First-principles data

Q: What does DFT (r2SCAN) give for the ScHf3(221) surface (No. 63)?
A: The workfunction is 3.7 eV.

Q: What does strained cells' stresses (r2SCAN+rVV10) give for Ga4Se3S (No. 186) (temperature: 900, carriers: electrons, doping: 19)?
A: The P-wave modulus (AMSET input) is 60 GPa.

Task: estimate the r2SCAN+U result for CuTa2O6 (P42/mnm).
Answer: maximum on-site magnetic moment 0.77 μB, saturation magnetization 0.00 T and magnetic energy difference ΔE = E_other − EFM (lowest-energy other order) -9 meV per magnetic atom

Task: estimate the r2SCAN+rVV10 result for ZnBeGe2N4 (I-4).
Answer: formation energy per atom -0.6 eV per atom

Q: What does hybrid DFT (HSE06) give for CuMg2AlSe4 (No. 121)?
A: The atomic volume is 24 Å^3/atom.

Q: What does DFT-PBEsol give for Mg2Ir6B (No. 225)?
A: The shear modulus is 106 GPa and the Young's modulus (Y) is 279 GPa.

Q: What does DFT (r2SCAN) give for PrCu2In (Fm-3m)?
A: The atomic volume is 19 Å^3/atom.
As measured, it has a volume of 19.40 Å³/atom (diffraction).

Q: What does DFT (r2SCAN) give for the ScCoSn(210) surface (No. 62)?
A: The workfunction is 3.9 eV.